DFT results

strontium zinc oxide (space group R-3m)
functional: rigid-ion Morse (force field)
remark: doubtful: it relaxed to a cell whose proportions differ from the given one's by over 8%
mean atomic volume: 20 Å³ per atom
experiment: SrZnO2 (Pnma): volume 13.90 Å³/atom (diffraction)

Hf2GeN4 (space group I-42d), +2.4% uniaxial strain along [001], other dimensions held
functional: r²SCAN
elastic strain energy: 6.279 meV per atom
tension-positive uniaxial stress: 6.246 GPa

ordered In0.8Al0.2Sb (space group R3m)
functional: OFR2
remark: doubtful: the gap is so narrow that the bands may be inverted
conduction-band effective mass: 0.02 m_0

Si5Ge3 (space group Cm)
functional: r²SCAN
mass density: 3.541 g/cm³
average nearest-neighbour interatomic distance: 2.377 Å
a-axis length: 14.51 Å
unit-cell edge length b: 3.886 Å
c lattice constant: 6.729 Å
angle β between the conventional lattice vectors a and c: 117.6 degrees

ZrTiSnS6 (space group P3m1)
functional: PBEsol+DMFT
maximum PM-phase persistent d-shell moment: 0.022 Bohr magnetons
largest instantaneous d-shell magnetic moment: 1.416 Bohr magnetons

r-boron monosulfide (space group R-3m)
functional: r²SCAN+rVV10
mean atomic volume: 14 Å³ per atom

Cd4SnGeO8 (space group C2/m), +1.5% biaxial strain in the (010) plane, other dimensions held
functional: optB86b-vdW
theoretical min. direct gap: 0.294 eV

Sr2CdO3 (space group Imm2), +1.6% biaxial strain in the (001) plane
functional: GGA-PBEsol
lowest optical-branch frequency at the BZ center (negative for an imaginary mode): 15.43 cm^-1